Calculated properties

With DFT-HSE06, we obtain for Ta₂HfB₆ in P6/mmm, No. 191 (remark: doubtful: it includes the strain energy of another functional's geometry) a ΔEf of -0.8 eV per atom. With r2SCANh, we obtain for ScPdAs in F-43m, No. 216 a computed bandgap energy of 0.9 eV. With HSE06+D3(BJ), we obtain for HfGe₃S₂Se₆ in Pm, No. 6 a cell volume per atom of 22 Å3/atom. Calculations on TaCoRh in C2/m, No. 12 (-1.5% biaxial strain in the (001) plane) with DFT (LDA) yield a mean density of states in a window of roughly ±0.2 eV centred on EF of 0.731 states/eV per atom, an E_strain of 9.489 meV/atom and a mean in-plane stress σ∥ (positive = tensile) of -7.775 GPa. With MACE-MPA-0 (machine-learned potential), we obtain for Nb₄Cr in R-3m, No. 166 a Voigt–Reuss–Hill shear modulus of 32.69 GPa, a Young's modulus (Voigt–Reuss–Hill average) of 93.11 GPa, a stiffness matrix element C11 of 256.4 GPa, a stiffness matrix element C12 of 175.6 GPa, a stiffness matrix element C13 of 189.2 GPa and a stiffness matrix element C33 of 220.9 GPa. Calculations on Ba₂ZrSnO₆ in Fm-3m, No. 225 with DFT-HSE06 (remark: doubtful: the cell and its end members may not have kept one structure) yield an excess enthalpy over a mechanical mixture of Pm-3m BaSnO₃ and Pm-3m BaZrO₃ of -23.66 meV/atom. With DFT-r2SCAN, we obtain for Mg4CdZnO6 in P-3m1 (-0.8% uniaxial strain along [0001]) an E_strain of 0.642 meV/atom and a σ_uniaxial (tensile > 0) of -2.392 GPa. With PBEsol+DMFT, we obtain for Nb₃Ti₂Mo in Amm2, No. 38 (on the lattice of Nb3W2Mo) a computed bandgap energy of 0.0 eV. Calculations on Sn2Pb4SiO8 in I-4m2 with DFT-r2SCAN yield a mean high-frequency relative permittivity of 4.852, a n_avg (long-wavelength limit, mean over directions) of 2.203 and an extraordinary minus ordinary refractive index of -0.034. With DFT-HSE06, we obtain for rock salt CaO in Fm-3m, No. 225 (-1% biaxial strain in the (111) plane) a computed lowest direct band-gap energy E_dir of 5.650 eV. Measurements on unstrained CaO (Fm-3m) find a smallest direct gap of 7.08 eV (assigned to Γ though others put the least direct gap at X, at an unstated temperature). Calculations on B₅N₃AsP in Amm2, No. 38 with PET-OMAD-S (machine-learned potential) yield a Voigt–Reuss–Hill shear modulus of 58.79 GPa, a Young's modulus (Voigt–Reuss–Hill average) of 155.3 GPa, a maximum zone-centre phonon frequency ω_max of the modelled cell of 1431 1/cm, a ν_VRH of 0.321, a longitudinal sound speed in the polycrystalline material of 8.354 km s⁻¹ and a S-wave velocity of the polycrystalline material of 4.291 km s⁻¹. Calculations on PtCd in P4/nmm with r2SCAN+SOC (remark: doubtful) yield an avg. Fermi velocity vF of 6.671 10⁵ m/s. Calculations on V₃Ge₂Sn in Imm2, No. 44 with DFT-r2SCAN (remark: doubtful) yield a ΔEf of 0.2 eV per atom. With DFT-PBEsol, we obtain for ZrCdZn2 in F-43m a cell volume per atom of 17 Å3/atom. Calculations on TlSiS₃ in P-31m, No. 162 (+1% biaxial strain in the (0001) plane) with r2SCAN+D3(BJ) yield a cell volume per atom of 23 Å3/atom. With DFT-PBEsol, we obtain for NaSrP in P-62m, No. 189 a bulk modulus of 41 GPa. With DFT-PBEsol, we obtain for TaPd in P4/nmm, No. 129 (+1.6% uniaxial strain along [100]) a lowest zone-center optical phonon frequency (negative if imaginary) of 132.1 1/cm. With TPSSh, we obtain for RbCdAs in P4/nmm (on the lattice of KCdAs) a computed bandgap energy of 1.1 eV. Calculations on TiNi₅ in Cmmm, No. 65 with DFT-PBEsol yield a bulk modulus of 220 GPa. With DFT-HSE06, we obtain for BaO₃ in Aea2, No. 41 a bulk modulus of 49 GPa. With PET-OMAD-S (machine-learned potential), we obtain for Ca₄PNBr₂ in P2/m, No. 10 a ΔEf of -1.5 eV per atom. Calculations on SrHOBr in P3m1, No. 156 with TASK yield a computed bandgap energy of 7.1 eV. Calculations on LiZrPdAl in F-43m with PET-MAD-S 1.6+D3(BJ) (machine-learned potential) (remark: without LO-TO splitting) yield a highest optical phonon frequency at Γ of 401 1/cm. With DFT-PBEsol, we obtain for 4H-SiC (+3% biaxial strain in the (10-10) plane, other dimensions held) a computed bandgap energy of 1.8 eV. Experiment gives unstrained SiC (4H, P63mc) a band gap of 3.23 eV (approximate).